Simulation summary

GeHgIr4Mn2 (space group R-3m, #166) was studied in PBEsol, where its DOS near EF (about ±0.2 eV) equals 0.599 states/eV per atom, its spin polarisation near the Fermi level equals 87.02 % and its maximum local spin moment equals 3.430 Bohr magnetons.

Within PBE, breathing pyrochlore Cr4CuGaS8 is found to have a magnetic moment per atom of 0.85 μB/atom.

B2 BeNi was studied in PBE (remark: without LO-TO splitting), where its highest phonon wavenumber at q = 0 (without LO–TO splitting) equals 481 1/cm.

Within PBE, HfO8Si2Zr (space group I-4m2, #119) (uniaxial [100] strain of +2.4%, laterally clamped) is found to have a nearest-neighbor distance averaged over all atoms of 1.730 angstrom, a shortest O–X distance (X in the first shell) of 1.645 angstrom and a longest center-to-vertex distance in the O coordination polyhedron of 1.648 angstrom.

ordered HgBr0.5I0.5 (space group I4mm, #107) was studied in SevenNet-0 (machine-learned potential), where its formation energy from the elements equals -0.44 eV atom⁻¹.

Within PBEsol, CdMg3S6Zn2 (space group P3m1, #156) (remark: without LO-TO splitting) is found to have a highest phonon wavenumber at q = 0 (without LO–TO splitting) of 403 1/cm.

α-cristobalite O2Si was studied in HSE06@PBE, where its computed minimum vertical band gap equals 7.409 eV. As measured, O2Si (P42/mnm) has an optical gap of 8.75 eV (single crystal, 290 K, optical absorption threshold).

AuO8PTe2 (space group P2, #3) was studied in PBEsol, where its density ρ equals 5.493 g/cm3, its nearest-neighbor distance averaged over all atoms equals 1.790 angstrom, its unit cell dimension a equals 5.297 angstrom, its b-axis lattice constant equals 6.184 angstrom, its c-axis lattice parameter equals 5.640 angstrom and its lattice angle β of the conventional cell equals 90.42 degrees.

Al6CoIr5 (space group Cmmm, #65) (+1% axial strain in the [100] direction) was studied in PBE, where its average volume per atom equals 13.5 Å³/atom.

Within PBEsol, Ta5Ge3 (space group I4/mcm) (+1.2% biaxial strain in the (001) plane) is found to have a computed band gap Eg of 0.00 eV. When unstrained Ta5Ge3 (α, I4/mcm) is measured, the band gap is 0 eV (metallic, no gap).

MoS5Zr (space group Pm, #6) (4 GPa) was studied in GFN1-xTB (tight binding), where its average volume per atom equals 21.5 Å³/atom.

Rb4HfSe4 (space group P-43m) was studied in PBEsol, where its formation energy from the elements equals -1.20 eV atom⁻¹.

Within PBEsol, CuIn2O6Sn (space group P-6m2, #187) (-1% (0001) biaxial strain) is found to have a DOS near EF (about ±0.2 eV) of 0.265 states/eV per atom, a spin polarisation near the Fermi level of 63.03 %, a maximum local spin moment of 0.552 Bohr magnetons, a strain energy per atom of 2.182 meV/atom and a half-trace of the in-plane stress tensor (compression negative) of -2.471 GPa.

Mg2PbPBr3 (space group P4/mmm) was studied in LDA, where its DOS near EF (about ±0.2 eV) equals 0.132 states/eV per atom.

Within PBE, ordered Zr0.5Ti0.5Si (space group Pmmn, #59) (12 GPa) is found to have a computed band gap Eg of 0.00 eV.

face-centered cubic Al was studied in PET-MAD-S 1.6 (machine-learned potential), where its ΘD (elastic) equals 442.5 K. Experiment gives Al (Fm-3m) a Debye temperature of 428 K (low-temperature value).

AgAl (space group R-3m, #166) (+2.4% (0001) biaxial strain) was studied in PET-OMAD-S (machine-learned potential), where its strain energy per atom equals 13.04 meV/atom and its half-trace of the in-plane stress tensor (compression negative) equals 4.395 GPa.

BaHf4O12PbSr2 (space group I4/mmm, #139) (+0.5% (001) biaxial strain) was studied in PBE0@PBE, where its computed minimum vertical band gap equals 6.014 eV.

L12 Rh3Th was studied in PBEsol, where its average volume per atom equals 16.9 Å³/atom. As measured, it has a volume of 18.17 Å³/atom (diffraction).

Within PBEsol+U, Li2O6TiW (space group R3, #146) (remark: doubtful) is found to have an electron effective mass m* of 1.41 m0.

Within r2SCAN+rVV10, NbWSSe3 (space group P3m1) (-3% biaxial strain in the (0001) plane) is found to have a DOS near EF (about ±0.2 eV) of 0.491 states/eV per atom.

Fe3Pt2 (space group P4/mmm, #123) (↑↓↑↓ spin stacking of (110) planes) was studied in PBEsol, where its density ρ equals 14.50 g/cm3 and its nearest-neighbor distance averaged over all atoms equals 2.559 angstrom.

Within PET-OMAD-S (machine-learned potential), Se3W (space group P6/mmm, #191) is found to have a single-crystal elastic constant C44 of 9.89 GPa, a Poisson's ratio (Voigt–Reuss–Hill average) of 0.310, an aggregate compressional wave velocity VP of 4.236 km s⁻¹, an isotropic aggregate VS of 2.222 km s⁻¹ and a ΘD (elastic) of 234.4 K.

Ba3O9SnTi2 (space group P4/mmm, #123) was studied in RPBE (remark: doubtful), where its reciprocal of the direction-averaged inverse hole effective mass equals 1.174 m0.

beta-GaSe (space group P6_3/mmc, #194) (-0.8% (0001) biaxial strain) was studied in PET-OMat-S+D3(BJ) (machine-learned potential), where its strain energy per atom equals 1.126 meV/atom and its half-trace of the in-plane stress tensor (compression negative) equals -0.934 GPa.

SnGe3Se3Te (space group Pm) was studied in rev-vdW-DF2, where its average volume per atom equals 25.7 Å³/atom.

Within PBEsol, AuGaIn2P4 (space group Pmm2, #25) (+1.2% (100) biaxial strain) is found to have a DOS near EF (about ±0.2 eV) of 0.375 states/eV per atom, a strain energy per atom of 2.747 meV/atom and a half-trace of the in-plane stress tensor (compression negative) of 1.610 GPa.

RhRu3 (space group Pm-3m, #221) (+3% (110) biaxial strain) was studied in PET-MAD-S 1.6 (machine-learned potential), where its min. optical phonon freq. at Γ (imag. as negative) equals 34.92 1/cm.

AlTi (space group Pnma, #62) was studied in r2SCAN, where its DOS near EF (about ±0.4 eV) equals 0.624 states/eV per atom.

Ge5Sn (space group Imm2, #44) (+2.4% (100) biaxial strain) was studied in PBEsol, where its longest center-to-vertex distance in the Ge coordination polyhedron equals 2.686 angstrom and its out-of-plane strain normal to (100) equals -1.196 %.

Si-I was studied in GFN1-xTB (tight binding), where its aggregate compressional wave velocity VP equals 8.318 km s⁻¹, its isotropic aggregate VS equals 4.711 km s⁻¹ and its ΘD (elastic) equals 556.7 K. Experimentally, it has a longitudinal speed of sound of 8433 m/s (diamond structure), a transverse speed of sound of 5.35 km/s (298 K, isotropic average from elastic moduli) and a Debye temperature of 645 K (cubic, single crystal).

Within LDA, HfMoZrNbO8 (space group P2) is found to have a magnetic moment per atom of 0.23 μB/atom.